First-principles data

Formula; Symmetry; Case; Functional; Remark; Result; experiment
TiCrCo4; F-43m; -1.5% biaxial strain in the (001) plane; PBEsol; -; magnetic moment 1.07 μB per atom; -
V3BiSb; R-3m; -0.5% biaxial strain in the (0001) plane; LDA; -; density of states within about 0.2 eV of the Fermi level 1.037 states/eV per atom; -
NbZrGe2O8; P-4m2, #115; -; PBEsol; -; "density 6.018 g/cm³; mean distance to the nearest neighbour 1.947 Å; lattice constant a 3.460 Å; lattice constant c 10.54 Å; mean distance from the Ge site to its 4 nearest neighbours 1.947 Å"; -
HfSi3C4; P-4m2, #115; -; MS2; doubtful; hole mass (harmonic mean over directions) 0.782 m_e; -
Bi2Te3; -; two-dimensional structure, +2% biaxial strain in its plane; PBE; -; calculated smallest direct gap 1.121 eV; -
anti-Ruddlesden–Popper Ca4Bi2O; -; +1.5% uniaxial strain along [001]; MACE-MPA-0+D3(BJ) (machine-learned potential); -; "energy relative to the unstrained cell 1.253 meV/atom; uniaxial stress, positive in tension 1.016 GPa"; -
β-PbF2; -; -; GW (G₀W₀@PBE); -; calculated band gap 6.18 eV; band gap 5.0 eV (CaF2 type, approximate)
GaAs; P63/mmc; -; PBE+D3; -; volume 19.3 Å³ per atom; GaAs (F-43m): volume 22.59 Å³/atom (diffraction)
monoclinic HfO2; P21/c; -; PBE; -; calculated smallest direct gap 4.102 eV; smallest direct gap 5.61 eV (monoclinic, powder, 300 K, diffuse reflectance)
Ag3InGa2C3; P-62m, #189; -; PET-MAD-S 1.6 (machine-learned potential); -; formation energy 0.55 eV per atom; -
In8TeSSe6; Cm, #8; -0.8% biaxial strain in the (100) plane; PBE+D3(BJ); -; "hole mass (harmonic mean over directions) 0.147 m_e; energy relative to the unstrained cell 0.888 meV/atom; mean in-plane stress, positive in tension -0.602 GPa"; -
Mo4Se7Te; Pm, #6; +4.5% biaxial strain in the (001) plane, other dimensions held; r²SCAN+rVV10; -; electron effective mass 0.65 electron masses; -